First-principles data

With v2-sregTM, we obtain for Co₂NiCu₅ [#12] a N(E) within ~0.2 eV of E_F of 0.661 states/eV per atom, a spin polarization P close to the Fermi level of -52.20 % and a max. atomic spin moment m_s of 1.774 μ_B.

With DFT (LDA), we obtain for Sc₂FeTl₄Sn₂ [#139] a N(E) within ~0.2 eV of E_F of 0.486 states/eV per atom and a max. atomic spin moment m_s of 0.000 μ_B.

Calculations on BaCu₂Sn₂ [#129] with WC (remark: doubtful) yield a N(E) within ~0.2 eV of E_F of 0.565 states/eV per atom.

With WC, we obtain for fcc cobalt (-1% uniaxial strain along [001]) a N(E) within ~0.2 eV of E_F of 1.135 states/eV per atom, a Fermi-surface average of v_F of 3.764 10⁵ m/s, a spin polarization P close to the Fermi level of -73.59 % and a max. atomic spin moment m_s of 1.686 μ_B. In experiments on Co (cubic close-packed (fcc), nanocrystalline, Fm-3m), the ordered moment is 1.8 μB (film, 21.6 nm, for Co, 300 K, SQUID magnetometry).

Calculations on Ti₇Bi [#139] with DFT-PBEsol yield a N(E) within ~0.2 eV of E_F of 1.361 states/eV per atom.

Calculations on Tl2Pd3Se4 [Fmmm] (on the lattice of Tl2Ni3Se4) with DFT-HSE06 yield a N(E) within ~0.2 eV of E_F of 0.034 states/eV per atom.

Calculations on MnPt₆In [#123] with r2SCAN+SOC yield a N(E) within ~0.2 eV of E_F of 0.754 states/eV per atom, a max. atomic spin moment m_s of 4.039 μ_B and a largest magnitude of the atomic orbital moment μ_L of 0.019 μ_B.

Calculations on Y3SiN [Cmcm] (-1% biaxial strain in the (001) plane) with DFT-r2SCAN yield a N(E) within ~0.2 eV of E_F of 0.817 states/eV per atom, an elastic strain energy of 2.328 meV per atom and an average in-plane stress (tensile positive) of -1.734 GPa.

Calculations on tetragonal TaRu (-0.5% biaxial strain in the (100) plane) with DFT-HSE06 yield a N(E) within ~0.2 eV of E_F of 0.651 states/eV per atom and a Fermi-surface average of v_F of 7.750 10⁵ m/s.

With DFT-PBEsol, we obtain for Y3PdZn2 [P4/mmm] (-1.2% uniaxial strain along [001]) a N(E) within ~0.2 eV of E_F of 0.676 states/eV per atom, an elastic strain energy of 0.832 meV per atom and an applied uniaxial stress (σ > 0 for tension) of -0.839 GPa.

With HSEsol, we obtain for Zr₆GaSi [#187] a N(E) within ~0.2 eV of E_F of 0.427 states/eV per atom.

Calculations on Ir4CoAl5 [P4/mmm] (-1.2% biaxial strain in the (001) plane) with MS2 yield a N(E) within ~0.2 eV of E_F of 0.193 states/eV per atom, a spin polarization P close to the Fermi level of 40.30 % and a max. atomic spin moment m_s of 0.922 μ_B.

With DFT-PBEsol, we obtain for CaPtAs₂ [#63] a N(E) within ~0.2 eV of E_F of 0.317 states/eV per atom.

Calculations on Rh₆Pt [#12] (-0.8% uniaxial strain along [010]) with DFT-PBEsol yield a N(E) within ~0.2 eV of E_F of 1.365 states/eV per atom, an elastic strain energy of 0.865 meV per atom and an applied uniaxial stress (σ > 0 for tension) of -2.558 GPa.

Calculations on Pt₂Se₃ [#166] with r2SCAN-L yield a N(E) within ~0.2 eV of E_F of 0.259 states/eV per atom.

Calculations on Rb₂ZnCdAs₂ [#115] with DFT-PBEsol yield a N(E) within ~0.2 eV of E_F of 0.051 states/eV per atom.

With SOGGA, we obtain for ZrFeH [Pmma] a N(E) within ~0.2 eV of E_F of 0.461 states/eV per atom, a spin polarization P close to the Fermi level of 39.91 %, a max. atomic spin moment m_s of 1.192 μ_B, a spin-orbit-induced magnetic anisotropy energy (positive for an easy axis) of -0.015 meV per atom, an E_MCA/V (easy axis positive) of -0.213 MJ/m³ and an element-resolved orbital moment for the most magnetic element of 0.032 μ_B.

Calculations on SrVS₃ [#36] with DFT-PBEsol yield a N(E) within ~0.2 eV of E_F of 0.539 states/eV per atom, a spin polarization P close to the Fermi level of 75.44 % and a max. atomic spin moment m_s of 0.552 μ_B.

With BEEF-vdW, we obtain for Ni₇Zn₃ [#12] (on the lattice of Ni7Cu3) a N(E) within ~0.2 eV of E_F of 0.940 states/eV per atom, a spin polarization P close to the Fermi level of -37.38 % and a max. atomic spin moment m_s of 0.313 μ_B.

With DFT-PBEsol, we obtain for NbNiSi₃ [#65] a N(E) within ~0.2 eV of E_F of 0.500 states/eV per atom.

Calculations on V4MoSi3 [Cmmm] (at 2 GPa) with r2SCAN-L yield a N(E) within ~0.2 eV of E_F of 0.781 states/eV per atom.

Calculations on gamma-molybdenum monocarbide [#187] (-1% uniaxial strain along [1-100]) with DFT-PBEsol yield a N(E) within ~0.2 eV of E_F of 0.210 states/eV per atom, a Fermi-surface average of v_F of 5.698 10⁵ m/s, an elastic strain energy of 2.011 meV per atom and an applied uniaxial stress (σ > 0 for tension) of -6.134 GPa.

With vdW-DF-cx, we obtain for Mg₆Pd₂AlGa [#25] a N(E) within ~0.2 eV of E_F of 0.368 states/eV per atom.

With DFT (LDA), we obtain for AgVS₂ [#160] a N(E) within ~0.2 eV of E_F of 0.490 states/eV per atom and a Fermi-surface average of v_F of 3.495 10⁵ m/s.